crystal  symmetry  case  theory  result  expt.
NbLi₃Se₄  Pna2₁  -  derived from HSE06, and from the study of doping limits (r²SCAN+rVV10, against HSE06's band edges)  span between the two doping limits 0.66 eV  -
ZnCoS2  I-42d  -  r²SCAN+rVV10  shear modulus 35 GPa; Young's modulus 91 GPa  -
GaAgSi₃H₂Cl₃  C2/m  -  r2SCAN  volume 20.5 Å³/atom  -
Nb₂BiO₆  C2/c  -  r2SCAN  density 6.99 g/cm³; energy above competing phases 76 meV/atom; states at Fermi level 0.12 per eV per atom  -
SnOs₂Ti₃O  Fd-3m  -  r2SCAN  net moment 0.00 μB/atom  -
CuMg2AlSe4  I-42m  -  PBEsol  shear modulus 20 GPa; Young's modulus 53 GPa  -
Re9Al8Si10  P4/nmm  -  r2SCAN  bulk modulus 227 GPa  -
Ca₂Li₃PN₄  P2₁  -  a fit to the RPA's screening (on r²SCAN's bands)  inverse range of the screening 1.35 Å⁻¹  -
Si  C2/m  -  r2SCAN  volume 20.1 Å³/atom  Si (Fd-3m): volume 20.02 Å³/atom (diffraction)
W₂HfMg₃Li₂O₁₂  R3  point defect V_O (q = 0), O-rich  r²SCAN+U  defect formation energy 5.99 eV  -
Ga₂Sr₂Ge₂O(11-28) slab  P6₃/mmc  -  r²SCAN+rVV10  surface energy 1.09 J/m2  -
Pt₆CsTe₂  P4/mmm  -  r²SCAN+rVV10  theoretical band gap 0.00 eV  -
Zn₃Pt  P6₃/mmc  -  r2SCAN  volume 14.0 Å³/atom  -
Ti₆BiPb₁₇O₃₆  P1  -  r²SCAN+rVV10  density 8.11 g/cm³; energy above competing phases 85 meV/atom; cohesive energy 4.92 eV/atom  -
Al₃ZnGeN₅  Cm  -  BEEF-vdW  energy of formation -0.85 eV/atom  -
W₈TaInSe₆S₁₂  P6₃/mmc  -  HSE06  theoretical least direct gap 1.99 eV  -
AlGaO₂(0001) slab  R-3m  -  r2SCAN  surface energy 0.85 J/m2  -
Al₃Ga₅SiO₁₄  Cm  -  r2SCAN  net moment 0.00 μB/atom  -
ZnAg₂GeTe₄  I-4  -  HSE06+D3  net moment 0.00 μB/atom  -
AuTaTiN  P6₃mc  -  r2SCAN  density 13.18 g/cm³; energy above competing phases 115 meV/atom; cohesive energy 6.16 eV/atom; states at Fermi level 0.54 per eV per atom  -
V₂O₅  P2₁/c  -  r²SCAN+U  energy of formation -2.28 eV/atom  V2O5 (Pmmn): formation enthalpy -2.31 eV/atom (298 K)
Re₂W₃Ta₂Sc₂(11-23) slab  P-3m1  -  r²SCAN+rVV10  surface energy 3.09 J/m2  -
La₂O₃  P2₁/m  -  r2SCAN  net moment 0.00 μB/atom  -
In₄HgMgSe₈  F-43m  temperature: 300, doping: 20  a constant relaxation time in r²SCAN with spin-orbit coupling  Seebeck coefficient with 10²⁰ holes per cm³ at 300 K from the bands alone 291 μV/K  -